When unstrained Ca3SnO (Pm-3m) is measured, the volume is 22.59 Å³/atom (diffraction). At the PBEsol level, antiperovskite Ca3SnO (Pm-3m) (-1.5% biaxial strain in the (110) plane) shows a volume per atom of 21.3 Å³/atom. According to r2SCAN, Zr4GeCdC2 (P-6m2) has a volume per atom of 17.5 Å³/atom.